CsCl-type AuMg, +3.6% [001] uniaxial strain by revPBE+D3(BJ) -> near-Fermi-level density of states (DOS, window half-width ≈ 0.2 eV) 0.272 states/eV per atom, mean magnitude of the group velocity on the Fermi surface 13.59 10⁵ m/s, applied uniaxial stress (σ > 0 for tension) 1.484 GPa
LiF by PET-MAD-S 1.6 (machine-learned potential) -> G_H 52.17 GPa, aggregate Young's modulus Y (VRH) 125.5 GPa, elastic constant C11 124.6 GPa, elastic constant C12 43.35 GPa, elastic constant C44 61.70 GPa, Voigt-Reuss-Hill Poisson ratio ν_VRH 0.203 [lab value: shear modulus 45 GPa, Young's modulus 110 GPa, C11 113.55 GPa (NaCl structure, single crystal, 298 K, adiabatic, ultrasonic), C12 43.3 GPa (single crystal, 298 K), C44 62.8 GPa (cubic, single crystal, 298 K), Poisson's ratio 0.215 (298 K, adiabatic, Hill average of single-crystal elastic constants, ultrasonic)]
Zr₄Co₄BiSb₃ in P4̄3m, no. 215 by PBE -> enthalpy of formation -0.68 eV atom⁻¹
Ir₅B₄ in P6₃/mmc, no. 194 by PBEsol -> enthalpy of formation -0.20 eV atom⁻¹
Ge₂SeTe, sheet, in-plane ε_xx = ε_yy = +2% by LDA -> orientationally averaged effective hole mass (harmonic average) 0.131 m_0, strain energy 7.331 meV atom⁻¹, average in-plane stress (tensile positive) 2.629 N/m
L12 AgAu₃, (001) plane strained biaxially by +0.5% by SevenNet-l3i5 (machine-learned potential) -> strain energy 0.180 meV atom⁻¹, mean biaxial stress (tension positive) 0.313 GPa
Hf2SnSe6 in Immm, at 4 GPa by PBE -> volume 23.2 Å^3/atom
GeSi₃ in P2₁/m, no. 11 by optB88-vdW (remark: without LO-TO splitting) -> highest-frequency Γ mode without LO–TO splitting 488 1/cm [lab value: Si0.75Ge0.25 (diamond-type random alloy, Fd-3m): highest zone-centre phonon 502 cm⁻¹ (film, 300 K, Raman scattering)]
Na₂LiBiO₄ in P6̄m2, no. 187 by revPBE -> lowest zone-centre optic mode frequency (negative when imaginary) -89.95 1/cm
Ga₄BAs₅ in R3m, no. 160 by GFN1-xTB (tight binding) -> bulk modulus B_0 68 GPa
half-Heusler NbFeSb by WC -> enthalpy of formation -0.39 eV atom⁻¹
MnBiSbTe₄, sheet by PBE -> CBM depth below vacuum 4.03 eV
HfZr₂SiO₈ in Cmm2, no. 35 by PBE -> electron effective mass 0.97 m_0
Gd2Ga3Al7 in P6322 by PBE+U -> volume 19.0 Å^3/atom
Sc2TaNbO8 in I-4, -1% biaxial strain in the (001) plane by PBEsol -> electron effective mass 2.60 m_0
Hf₈C₅ in R3̄m, no. 166 by PBE -> ρ 12.40 g/cc, avg. NN distance r_NN 2.275 Å, lattice parameter along the a axis 6.565 Å, c-axis lattice parameter 16.01 Å, average distance from the Hf site to its first coordination shell 2.288 Å